Calculated properties

- LiSrGaN<sub>2</sub> [P2<sub>1</sub>/c]: r2SCAN meta-GGA cell volume per atom 13.1 Å^3/atom [observed: LiSrGaN2 (C2/m): volume 13.00 Å³/atom (diffraction)]
- MoZn<sub>4</sub>In<sub>8</sub>Sn<sub>3</sub>P<sub>16</sub> [P-4m2]: r2SCAN meta-GGA mass density 4.62 g cm⁻³, signed distance to the hull of all other phases (positive above) 73 meV atom⁻¹, E<sub>coh</sub> 3.24 eV atom⁻¹
- titanium dioxide-II [Pbcn]: r2SCAN+rVV10 mass density 4.35 g cm⁻³, signed distance to the hull of all other phases (positive above) -148 meV atom⁻¹, E<sub>coh</sub> 6.92 eV atom⁻¹ [observed: density 4.37 g/cm³ (srilankite); TiO2 (rutile, P42/mnm): cohesive energy 6.6 eV per atom]
- Ru<sub>3</sub>Pt<sub>2</sub> [P6<sub>3</sub>/mmc]: r2SCAN meta-GGA ΔE<sub>f</sub> -0.01 eV atom⁻¹